{"compound": "CdCo2Li4MgN4", "space_group": "Pm", "method": "DFT-r2SCAN", "remark": "not the ground state", "atomic volume [Å³/atom]": 10.3}
{"compound": "As2Ga3P", "space_group": "Pm", "method": "PET-OMat-S (machine-learned potential)", "atomic volume [Å³/atom]": 22.8}
{"compound": "Al3BaMn", "space_group": "Pm-3m", "method": "r²SCAN+rVV10", "atomic volume [Å³/atom]": 21.3}
{"compound": "Ta2NiPd11Al2", "space_group": "I4/mmm", "method": "EAM (force field)", "atomic volume [Å³/atom]": 15.2}
{"compound": "InSe", "space_group": "C2/m", "method": "r²SCAN+D3(BJ)", "atomic volume [Å³/atom]": 29.7}
{"compound": "ordered Hf0.5Ti0.5Te3", "space_group": "P1", "method": "rVV10", "atomic volume [Å³/atom]": 29.4}
{"compound": "LuPb2", "space_group": "I4/mmm", "experiment": "volume = 30.03 Å³/atom (diffraction)", "method": "r²SCAN+SOC", "atomic volume [Å³/atom]": 27.8}
{"compound": "TiGa", "space_group": "I41/amd", "method": "CHGNet 0.3.0 (machine-learned potential)", "atomic volume [Å³/atom]": 16.4}
{"compound": "RuCoGaGe", "space_group": "F-43m", "method": "SevenNet-0 (machine-learned potential)", "atomic volume [Å³/atom]": 13.1}
{"compound": "Co5Ag3", "space_group": "Cmmm", "method": "DFT-PBEsol", "atomic volume [Å³/atom]": 12.8}
{"compound": "Cu3Ga3HfTi2", "space_group": "Amm2", "method": "PET-OMat-S (machine-learned potential)", "atomic volume [Å³/atom]": 15.2}
{"compound": "As2BaCaSn", "space_group": "Cmc21", "method": "MACE-MPA-0 (machine-learned potential)", "atomic volume [Å³/atom]": 30.9}
{"compound": "ordered Ta0.25Nb0.75Rh3", "space_group": "Im-3m", "method": "DFT-r2SCAN", "atomic volume [Å³/atom]": 14.5}
{"compound": "AsSc3Te", "space_group": "P21/m", "method": "DFT-r2SCAN", "atomic volume [Å³/atom]": 22.7}
{"compound": "Co2Ge2Ni2Pd2Si", "space_group": "Pm", "method": "SOGGA", "atomic volume [Å³/atom]": 12.3}
{"compound": "AuBiO2", "space_group": "P21/m", "method": "SevenNet-0 (machine-learned potential)", "atomic volume [Å³/atom]": 17.9}
{"compound": "Pt5Rh", "space_group": "Cmmm", "method": "DFT-r2SCAN", "atomic volume [Å³/atom]": 15.0}
{"compound": "RhSbY", "space_group": "F-43m", "method": "DFT-r2SCAN", "atomic volume [Å³/atom]": 23.1}
{"compound": "Al3GaGe4O14", "space_group": "P1", "method": "SevenNet-l3i5 (machine-learned potential)", "atomic volume [Å³/atom]": 12.1}
{"compound": "CN2Zn", "space_group": "R-3m", "experiment": "CN2Zn (I-42d): volume = 13.16 Å³/atom (293 K, diffraction)", "method": "DFT-PBEsol", "atomic volume [Å³/atom]": 10.5}
{"compound": "CaCu3O12Si4", "space_group": "Im-3", "method": "r²SCAN+rVV10", "atomic volume [Å³/atom]": 8.3}
{"compound": "Br2Cl4LuSc", "space_group": "C2", "method": "DFT (LDA)", "atomic volume [Å³/atom]": 26.4}
{"compound": "C2HfTaV", "space_group": "R3m", "method": "MACE-MPA-0 (machine-learned potential)", "atomic volume [Å³/atom]": 12.6}
{"compound": "Au3Cu", "space_group": "Cmmm", "experiment": "Au3Cu (Pm-3m): volume = 17.07 Å³/atom (diffraction)", "method": "PET-OMat-S (machine-learned potential)", "atomic volume [Å³/atom]": 16.4}
{"compound": "Sr2NiSbO6", "space_group": "Fm-3m", "method": "TM", "atomic volume [Å³/atom]": 12.1}
{"compound": "zinc-blende BP", "space_group": "F-43m", "experiment": "volume = 11.77 Å³/atom (diffraction)", "method": "DFT-HSE06", "atomic volume [Å³/atom]": 11.5}
{"compound": "Al6GdY2Zn6", "space_group": "Fmmm", "method": "DFT-r2SCAN", "atomic volume [Å³/atom]": 18.2}
{"compound": "AcLi3P2", "space_group": "P-3m1", "method": "DFT-HSE06", "atomic volume [Å³/atom]": 18.8}
{"compound": "WNi2Ru2", "space_group": "C2/m", "method": "DFT-r2SCAN", "atomic volume [Å³/atom]": 12.8}
{"compound": "BaMnP", "space_group": "P4/nmm", "method": "SevenNet-l3i5 (machine-learned potential)", "remark": "doubtful: it relaxed to a cell whose proportions differ from the given one's by over 8%", "atomic volume [Å³/atom]": 25.3}
{"compound": "zincblende CoN", "method": "DFT-PBEsol", "atomic volume [Å³/atom]": 9.2}
{"compound": "NbPd6Sc", "space_group": "P4/mmm", "method": "SevenNet-0 (machine-learned potential)", "atomic volume [Å³/atom]": 15.9}